Calculated properties

## SbSeCl (space group P63mc)
rev-vdW-DF2 results
C<sub>33</sub>: 27.66 GPa
C<sub>44</sub>: 10.73 GPa
ν<sub>H</sub>: 0.267

## BaIn3 (space group Pm-3m)
r2SCAN results
atomic volume: 31 A^3/atom

## In3GaO (space group Pm-3m)
sX-LDA results
computed bandgap energy: 0.0 eV

## ZnSbAs (space group P3m1), -4.5% biaxial strain in the (0001) plane
r2SCAN results
atomic volume: 21 A^3/atom

## Ga7P5Sb2 (space group R3m), +0.75% biaxial strain in the (10-10) plane
PBEsol results
strain energy per atom: 0.809 meV atom⁻¹
average in-plane stress (tensile positive): 0.947 GPa

## Zr<sub>2</sub>PdPtGe<sub>2</sub> (space group #26)
r2SCAN results
N(E) within ~0.4 eV of E<sub>F</sub>: 0.244 states/eV per atom

## Pd<sub>4</sub>Cu<sub>3</sub>Ge (space group #139), -1.2% biaxial strain in the (001) plane
r2SCAN results
lattice strain perpendicular to the (001) planes: 1.793 %

## CaHf2Pt3 (space group P4/mmm)
PET-OMat-S (machine-learned potential) results
C<sub>44</sub>: 30.13 GPa
ν<sub>H</sub>: 0.359
polycrystalline longitudinal sound velocity: 3.516 km/s
S-wave velocity of the polycrystalline material: 1.649 km/s
θ<sub>D</sub> from the mean sound velocity: 203.7 K

## Hf2ZrVN4 (space group Pmmm), at 9 GPa
HSE06 results
N(E) within ~0.2 eV of E<sub>F</sub>: 0.185 states/eV per atom
near-E<sub>F</sub> spin polarization: -18.03 %
maximum spin magnetic moment on a single atom: 2.041 Bohr magnetons

## CrRu<sub>2</sub>Ir<sub>6</sub> (space group #12)
PBEsol results
θ<sub>D</sub> from the mean sound velocity: 448.4 K

## Zn<sub>2</sub>Sc<sub>2</sub>S<sub>2</sub>Se<sub>3</sub> (space group #164)
rev-vdW-DF2 results
remark: without LO-TO splitting
highest phonon wavenumber at q = 0 (without LO–TO splitting): 439 cm-1

## Bi<sub>2</sub>Te<sub>3</sub> (space group #167)
B1WC results
atomic volume: 37 A^3/atom
expt.: Bi2Te3 (R-3m): volume = 33.87 Å³/atom (diffraction)